Simulation summary

Task: estimate the r2SCAN result for Pca2₁ ZrO2 with 12.5% Gd on cation sites, compensated by vacancies on 3.12% of O sites ((001) film at 0% biaxial strain, one quasi-random Zr28Gd4O62 cell) (remark: not checked against measurements; a more distorted form of the stress-free polar phase is lower).
Answer: lattice constant a 5.309 Å, lattice constant b 5.122 Å and lattice constant c 5.180 Å

Task: estimate the LDA result for polar orthorhombic (Pca21) ZrO2 with Mg on 3.12% of the cation sites and compensating vacancies on 1.56% of the O sites ((111) film at -1% biaxial strain, one quasi-random Zr31MgO63 cell) (remark: not checked against measurements).
Answer: lattice constant a 5.183 Å, lattice constant b 5.004 Å and lattice constant c 5.024 Å

Task: estimate the r²SCAN+rVV10 result for TiO2:Y (rutile, 2 Y_Ti + 1 V_O in 8 f.u.) (lowest arrangement found, (101) film clamped to the lattice of SnO2, space group P1, the ideal rutile cell's axes) (remark: not checked against measurements).
Answer: lattice constant a 4.769 Å, lattice constant b 4.756 Å, lattice constant c 3.140 Å, volume per formula unit 35.40 Å³ and largest deviation of a cell angle from 90° 6.1 degrees

Q: What does r²SCAN+rVV10 give for polar orthorhombic (Pca21) Hf0.5Zr0.5O2 with N on 3.12% of the anion sites and compensating vacancies on 1.56% of the O sites ((001) film at 0% biaxial strain, one quasi-random Hf16Zr16O61N2 cell) (remark: not checked against measurements)?
A: The lattice constant a is 5.247 Å, the lattice constant b is 5.042 Å and the lattice constant c is 5.082 Å.

Q: What does r²SCAN+rVV10 give for lutetium-doped Al0.75Sc0.25N, hexagonal BN-like polymorph with planarity enforced, 8.33% cation-site doping (stress-free, one quasi-random Al32Sc12Lu4N48 cell) (remark: not checked against measurements)?
A: The lattice constant a is 3.444 Å and the lattice constant c is 4.319 Å.

Task: estimate the r²SCAN+rVV10 result for wurtzite AlN alloyed with Be and Hf at 16.7% and 16.7% of the cation sites, respectively (stress-free, one quasi-random Al32Be8Hf8N48 cell) (remark: not checked against measurements).
Answer: lattice constant a 3.166 Å and lattice constant c 4.897 Å

Q: What does PBEsol give for planar-constrained hexagonal h-GaN with 8.33% of the cations replaced by Zn and 4.17% by Ta (stress-free, one quasi-random Ga42Zn4Ta2N48 cell) (remark: not checked against measurements)?
A: The lattice constant a is 3.320 Å and the lattice constant c is 4.744 Å.

Task: estimate the r²SCAN+rVV10 result for wurtzite Al0.75Sc0.25N:O with 6.25% anion-site substitution and 2.08% of cation sites vacant for charge compensation (stress-free, one quasi-random Al35Sc12N45O3 cell) (remark: not checked against measurements).
Answer: lattice constant a 3.221 Å and lattice constant c 4.999 Å

Q: What does LDA give for rock-salt MgO with 4 Be for Mg in 16 formula units (one quasi-random cell, (111) film at 0% biaxial strain, space group P1, pseudocubic axes a ≤ b ≤ c) (remark: not checked against measurements; for one orientation of the dopants)?
A: The lattice constant a is 4.114 Å, the lattice constant b is 4.115 Å, the lattice constant c is 4.144 Å, the volume per formula unit is 17.52 Å³ and the largest deviation of a cell angle from 90° is 1.4 degrees.

Q: What does r2SCAN give for beryllium- and oxygen-doped cubic rocksalt Al0.67Sc0.33N (4.17% of cation sites and 4.17% of anion sites, respectively) (stress-free, one quasi-random Al30Sc16Be2N46O2 cell) (remark: not checked against measurements)?
A: The lattice constant a is 4.219 Å.

Q: What does r2SCAN give for wz-Al0.75Sc0.25N with a cation-site La concentration of 16.7% (stress-free, one quasi-random Al28Sc12La8N48 cell) (remark: not checked against measurements)?
A: The lattice constant a is 3.370 Å and the lattice constant c is 5.220 Å.

Q: What does LDA give for scandium-doped AlN, hexagonal BN-like polymorph with planarity enforced, 33.3% cation-site doping (clamped to the wurtzite phase's (0001) plane at -2% biaxial strain, one quasi-random Al32Sc16N48 cell) (remark: not checked against measurements)?
A: The lattice constant a is 3.181 Å and the lattice constant c is 4.492 Å.

Task: estimate the r²SCAN+rVV10 result for rutile TiO2 with 1 Ti replaced by Pb and 2 O by F in a supercell of 8 formula units (lowest arrangement found, stress-free, space group Imm2, the ideal rutile cell's axes a ≤ b) (remark: not checked against measurements).
Answer: lattice constant a 4.951 Å, lattice constant b 4.951 Å, lattice constant c 2.991 Å, volume per formula unit 36.12 Å³ and largest deviation of a cell angle from 90° 9.8 degrees

Q: What does r2SCAN give for Nb3Au2 in I4/mmm?
A: The lattice constant a is 3.402 Å and the lattice constant c is 15.285 Å.
Experiment gives it a = 3.38, c = 15.18 Å (diffraction).

Q: What does r2SCAN give for rutile tantalum dioxide in P42/mnm, #136 (remark: the lattice has imaginary phonons at 295 K in one or more functionals)?
A: The lattice constant a is 4.962 Å and the lattice constant c is 2.855 Å.
Experimentally, it has a = 4.709, c = 3.065 Å (tetragonal).

Task: estimate the PBEsol result for the polar o-phase of Hf0.5Zr0.5O2 (Pca2₁) ((011) film at +3% biaxial strain, one quasi-random Hf16Zr16O64 cell) (remark: not checked against measurements).
Answer: lattice constant a 5.400 Å, lattice constant b 5.046 Å and lattice constant c 5.086 Å

Task: estimate the LDA result for scandium-doped AlN, hexagonal BN-like polymorph with planarity enforced, 16.7% cation-site doping (clamped to the wurtzite phase's (0001) plane at -2% biaxial strain, one quasi-random Al40Sc8N48 cell) (remark: not checked against measurements).
Answer: lattice constant a 3.100 Å and lattice constant c 4.478 Å

Task: estimate the PBEsol result for anatase TiO2 with 1 Y for Ti and 1 Cl for O in 8 formula units (lowest arrangement found, stress-free, space group P1, the ideal anatase cell's axes a ≤ b) (remark: not checked against measurements; functionals give different space groups).
Answer: lattice constant a 3.847 Å, lattice constant b 3.860 Å, lattice constant c 9.943 Å, volume per formula unit 36.87 Å³ and largest deviation of a cell angle from 90° 2.6 degrees

Q: What does r²SCAN+rVV10 give for wurtzite AlN alloyed with Li and Ti at 4.17% and 8.33% of the cation sites, respectively (stress-free, one quasi-random Al42Ti4Li2N48 cell) (remark: not checked against measurements)?
A: The lattice constant a is 3.128 Å and the lattice constant c is 4.975 Å.

Task: estimate the PBEsol result for a perovskite cell of 8 BaTiO3 units with 7 of its titanium atoms replaced by zirconium (one quasi-random cell, stress-free, space group P1, pseudocubic axes a ≤ b ≤ c) (remark: not checked against measurements).
Answer: lattice constant a 4.154 Å, lattice constant b 4.155 Å, lattice constant c 4.155 Å, volume per formula unit 71.71 Å³, mean bond angle at the anions that join octahedra 172.9 degrees and largest deviation of a cell angle from 90° 0.1 degrees

Task: estimate the LDA result for wurtzite AlN alloyed with Sr and Hf at 25% and 25% of the cation sites, respectively (stress-free, one quasi-random Al24Sr12Hf12N48 cell) (remark: not checked against measurements).
Answer: lattice constant a 3.423 Å and lattice constant c 5.198 Å

Task: estimate the HSE06 result for ZrO2 (Pca2₁) doped with Ge at 3.12% of the cation sublattice (stress-free, one quasi-random Zr31GeO64 cell) (remark: not checked against measurements).
Answer: lattice constant a 5.283 Å, lattice constant b 5.047 Å and lattice constant c 5.076 Å

Q: What does LDA give for SrHfO3 (perovskite) ((111) film at 0% biaxial strain, space group Pnma, pseudocubic axes a ≤ b ≤ c) (remark: not checked against measurements)?
A: The lattice constant a is 4.028 Å, the lattice constant b is 4.044 Å, the lattice constant c is 4.044 Å, the volume per formula unit is 65.88 Å³, the mean bond angle at the anions that join octahedra is 155.6 degrees and the largest deviation of a cell angle from 90° is 0.2 degrees.

Task: estimate the r2SCAN result for tetragonal W2N (ditungsten nitride) in I41/amd, #141 (remark: the lattice has imaginary phonons at 295 K in one or more functionals).
Answer: lattice constant a 4.2883 Å and lattice constant c 7.8582 Å